First-principles data

HSE06 with spin-orbit coupling run on stannite Cu2CdSnSe4 (space group I-42m), on the r2SCAN structure finished: computed least direct gap = 0.54 eV; vs experiment: band gap 0.94 eV (stannite, direct)
G0W0 from r2SCAN run on cotunnite-type SnCl2 (space group Pnma), on the r2SCAN+rVV10 structure finished: computed least direct gap = 5.01 eV; vs experiment: band gap 3.9 eV
HISS run on orthorhombic silicon diselenide (space group No. 72), r2SCAN+rVV10 optimized structure finished: computed least direct gap = 3.25 eV
r2SCAN0 run on cubic barium zirconate finished: computed least direct gap = 6.14 eV; vs experiment: smallest direct gap 4.86 eV (cubic perovskite, UV-visible transmittance)
optB88-vdW run on CsCl-type thallium bromide finished: computed least direct gap = 1.91 eV; vs experiment: smallest direct gap 3.02 eV (CsCl structure, 4.2 K, X6+ to X6-)
DFT-PBEsol run on Bi2Mo2O9 (space group P21/c) finished: computed least direct gap = 2.64 eV; vs experiment: optical gap 2.7 eV (direct transition assumed, diffuse reflectance Tauc plot)
r2SCAN0 run on Cd1 Cs2 Ge3 S8 (space group No. 19), r2SCAN+rVV10 optimized structure finished: computed least direct gap = 4.33 eV; vs experiment: band gap 3.38 eV (orthorhombic)
HSE06+D3 run on full-Heusler Ru2TiSi finished: computed least direct gap = 1.34 eV
G0W0 from r2SCAN run on AgAlTe2 (space group I-42d), on the r2SCAN+rVV10 structure finished: computed least direct gap = 2.34 eV; vs experiment: band gap 2.35 eV
DD-RSH-CAM run on zinc-blende beryllium sulfide, geometry: r2SCAN finished: computed least direct gap = 7.47 eV
LC-ωPBE run on hydrogen trititanate (space group No. 12), r2SCAN+rVV10 optimized structure finished: computed least direct gap = 10.40 eV; vs experiment: Ti3O5(OH)2 (layered trititanate, C2/m): band gap 3.65 eV (nanostructure, UV-vis diffuse reflectance)
r2SCANh run on PtS (space group P42/mmc) finished: computed least direct gap = 1.56 eV; vs experiment: optical gap 1.4 eV (at an unstated temperature, by diffuse reflectance)
PBE0 run on hexagonal lanthanum oxide finished: computed least direct gap = 6.15 eV; vs experiment: La2O3 (C-form, Ia-3): optical gap 5.6 eV (film, onset of strong absorption, UV absorption edge)
rev-vdW-DF2 run on C12A7 (space group No. 82) finished: computed least direct gap = 1.75 eV; vs experiment: Ca12Al14O33 (C12A7, I-43d): band gap 7.0 eV
r2SCANh run on tin(IV) fluoride (space group No. 139) finished: computed least direct gap = 5.60 eV
HSE06+D3 run on T′-neodymium cuprate (space group No. 139) (remark: 4f levels left out) finished: computed least direct gap = 2.80 eV